According to HSE06, Ac1 H1 Li1 P1 (space group P4/nmm) has a theoretical minimum direct band gap of 1.265 eV.
According to PBEsol, RbVF6 (space group R-3m) has a theoretical minimum direct band gap of 3.204 eV.
At the r2SCAN+rVV10 level, Cr1 Ge2 (space group P6_222) (same cell size and shape as CrSi2) shows a theoretical minimum direct band gap of 0.644 eV.
According to RS-DDH, Al6 As1 P5 (space group P-4m2) (+1.6% [001] uniaxial strain) has a theoretical minimum direct band gap of 2.239 eV.
According to HSE06+D3(BJ), ZrPtS2Se2 (space group P-3m1) has a theoretical minimum direct band gap of 1.028 eV, a Hill-averaged shear modulus GH of 34.66 GPa, an E_VRH of 85.02 GPa, an elastic stiffness constant C11 of 162.1 GPa, an elastic stiffness constant C12 of 41.52 GPa and an elastic stiffness constant C13 of 21.40 GPa.
In experiments on Bi1 K1 Mg1 (P4/nmm) at ambient pressure, the band gap is 0.02 eV (single crystal, 5.2 K, scanning tunnelling spectroscopy). At the GW (G0W0 from r2SCAN) level, Bi1 K1 Mg1 (space group P4/nmm) (under an applied pressure of 8 GPa) shows a theoretical minimum direct band gap of 2.203 eV.
In experiments on MgTe (F-43m), the band gap is 3.5 eV (quoted in the Experimental column of Table 1). At the rMGGAC level, MgTe (space group F-43m) shows a theoretical minimum direct band gap of 4.055 eV.
According to HSE06, In1 N4 Sc1 Y2 (space group P4mm) (+1% biaxial strain parallel to (001)) has a theoretical minimum direct band gap of 1.477 eV.
According to B3PW91, phosphorus trifluoride (space group Ama2) has a theoretical minimum direct band gap of 7.896 eV.
According to GLLB-SC, In4S2Te3Se (space group P1) (+1% biaxial strain in the (010) plane) has a theoretical minimum direct band gap of 2.025 eV.
At the HISS level, As1 B1 In4 P4 (space group I-4m2) (under an applied pressure of 1 GPa) shows a theoretical minimum direct band gap of 1.103 eV.
At the TASK level, Au1 In1 Ti1 (space group F-43m) shows a theoretical minimum direct band gap of 1.212 eV.